Crystal	Space group	lab value	Method	Remark	Highest zone-center phonon frequency [cm-1]
hexagonal LiBH4	P63mc	-	r²SCAN	without LO-TO splitting	2560
rhombohedral ThNF	R-3m	-	HSE06	without LO-TO splitting	577
rhombohedral CsAcO2	R3m	-	PBEsol	without LO-TO splitting	385
Bi2TiMoO8	C2	-	HSE06	without LO-TO splitting	874
orthorhombic RbBa2LuS4	Cmmm	-	r2SCAN+rVV10	without LO-TO splitting	267
orthorhombic BeTiO3	Amm2	-	r²SCAN	without LO-TO splitting	865
NaZr2H3O3	R3m	-	r2SCAN+rVV10	without LO-TO splitting	1460
ThSiO4	I41/amd	-	r²SCAN	without LO-TO splitting	921
RbTaO3	R-3	-	r²SCAN	without LO-TO splitting	785
orthorhombic Cs2LaI3Br2	Cmcm	-	r²SCAN	without LO-TO splitting	148
cubic ZrAuIn	F-43m	-	r²SCAN	without LO-TO splitting	175
rhombohedral PbHgSnTe3	R3m	-	r2SCAN+rVV10	without LO-TO splitting	153
rhombohedral Ba5Se3Cl4	R-3m	-	r2SCAN+rVV10	without LO-TO splitting	191
tetragonal K3V(O2)4	I-42m	highest zone-centre phonon 888 cm⁻¹ (powder, room-temperature Raman)	r²SCAN	without LO-TO splitting	965
triclinic AgSb5S8	P-1	-	r2SCAN+rVV10	without LO-TO splitting	331
CsLuS2	P63/mmc	-	r2SCAN+rVV10	without LO-TO splitting	294
Na2Ca(CO3)2	P1	-	r²SCAN	without LO-TO splitting	1479
trigonal TaO2(ClO2)	P321	-	r2SCAN+rVV10	without LO-TO splitting	947
CaIn2Te4	I422	-	r2SCAN+rVV10	without LO-TO splitting	199
monoclinic LiZn2Cl5	P2_1	-	r2SCAN+rVV10	without LO-TO splitting	418
orthorhombic Na2SiP2	Ibam	-	r2SCAN+rVV10	without LO-TO splitting	505
trigonal CsCu3O2	P-3m1	-	r²SCAN	without LO-TO splitting	627
Li2CdSiO4	Pmn21	-	r²SCAN	without LO-TO splitting	932
defect chalcopyrite HgIn2Te4	-	-	r2SCAN+rVV10	without LO-TO splitting	178